Calculated properties

With DFT-PBEsol, we obtain for trigonal Mg3 Se1 Te2 [P3m1] a V/N of 30.8 Å³/atom.
In experiments on Te (P3121), the volume is 33.94 Å³/atom (diffraction). With DFT-PBE, we obtain for trigonal Te [P3121] a V/N of 34.7 Å³/atom.
With PET-MAD-S 1.6 (machine-learned potential), we obtain for Zr6Co7Al16 [Fm-3m] (-1% uniaxial strain along [001]) a V/N of 14.8 Å³/atom.
Experiment gives unstrained Ge1 Li2 S4 Sr1 (I-42m) a volume of 20.73 Å³/atom (293 K, diffraction). With DFT (LDA), we obtain for tetragonal Ge1 Li2 S4 Sr1 [I-42m] (biaxially strained by -1.6% in the (001) plane) a V/N of 19.4 Å³/atom.